Calculated properties

1. cubic SrTiO3 in Pm-3m, at 2 GPa: revPBE me* 0.60 m_0; vs observed: SrTiO3 (Pm-3m): electron mass 1.5 mₑ (a cyclotron mass, at a low temperature, by quantum oscillations, on electron-doped single crystals)
2. tetragonal Pb2TiSnO6 in P4mm: SCAN me* 0.83 m_0
3. rhombohedral Ga2Al3P2As3 in R3m: PBE me* 0.11 m_0
4. tetragonal Cs2SnBrClI4 in I4mm, (001) biaxial strain, ε = -1.5%: r²SCAN me* 0.32 m_0
5. tetragonal KYTi2O6 in P4/mmm, using the KYHf2O6 cell parameters: r²SCAN (remark: doubtful) me* 0.72 m_0
6. cubic Ba2ZrTiO6 in Fm-3m, (001) biaxial strain, ε = +0.5%: LDA me* 0.55 m_0
7. tetragonal BaPbZr2O6 in P4/mmm, -4.5% uniaxial deformation along [110]: revPBE me* 0.49 m_0
8. monoclinic YGaAl4N6 in Cm, (001) biaxial strain, ε = -0.5%: PBE me* 0.29 m_0
9. trigonal Mg3Zn5S7Se in P3m1: PBEsol me* 0.19 m_0
10. cubic PbTiO3 (lead titanate) in Pm-3m, using the PbZrO3 cell parameters: revPBE (remark: doubtful) me* 0.81 m_0
11. tetragonal AuBr (gold(I) bromide) in I41/amd, external pressure of 2 GPa: PBE+D3 me* 0.65 m_0
12. trigonal Sc2Ge2Se5 in P-3m1: LDA me* 0.24 m_0
13. tetragonal Rb2KTaO8 in I-42m: PBEsol me* 1.44 m_0
14. TiO2 in Fd-3m, -1.2% biaxial strain in the (001) plane: GFN1-xTB (tight binding) me* 1.74 m_0; vs observed: unstrained TiO2 (anatase, I41/amd): electron mass 1 m_e (smallest effective mass, slightly oxygen-deficient)
15. trigonal LiAlS2 (lithium aluminum disulfide) in P3m1: PBEsol me* 0.26 m_0
16. trigonal AgAuBr2 in P3m1, using the AgAuI2 cell parameters: PBE+D3(BJ) me* 0.34 m_0
17. orthorhombic In2GaP3 in Imm2, +1.6% uniaxial deformation along [010]: PBEsol me* 0.06 m_0
18. trigonal GaAl2P3 in P3m1, (11-20) biaxial strain, ε = -0.5%: LDA (remark: doubtful) me* 0.34 m_0
19. rhombohedral Al5P4As in R3m: PBE me* 0.33 m_0
20. orthorhombic Sr2OBr2 in Cmmm: PBE me* 0.35 m_0
21. tetragonal SrCaTi2O6 in I-42m: PBEsol (remark: doubtful) me* 0.83 m_0
22. trigonal MgCdZn4O6 in P3m1, +1.5% uniaxial deformation along [1-100]: LDA (remark: doubtful: the gap is so narrow that the bands may be inverted) me* 0.13 m_0
23. monoclinic HgMnS2 in Cm: AM05 me* 0.18 m_0
24. HgZn5Se6 in Pm, +2% biaxial strain in the (001) plane: r²SCAN me* 0.10 m_0
25. tetragonal BaAl2TiO6 in P4/mmm, using the SrAl2TiO6 cell parameters: PBEsol me* 0.88 m_0
26. monoclinic HfZrSe4 in P21/m, [100] axis strained by -3%, remaining dimensions unchanged: GLLB-SC me* 0.37 m_0
27. trigonal AlBiO4 in P3221: PBE+D3(BJ) me* 0.65 m_0
28. cubic perovskite calcium hafnate in Pm-3m: revTPSS me* 0.49 m_0
29. trigonal SnSi5 in P3m1: rSCAN (remark: doubtful: the gap is so narrow that the bands may be inverted) me* 0.28 m_0
30. monoclinic InGa5P3As3 in Pm, -3% uniaxial deformation along [100]: PBEsol me* 0.06 m_0
31. SnGeSi2O8 in P3, at 2 GPa: r²SCAN+D3(BJ) me* 0.57 m_0
32. Mg5ZnO6 in C2/m, +0.75% biaxial strain in the (010) plane: PBE me* 0.32 m_0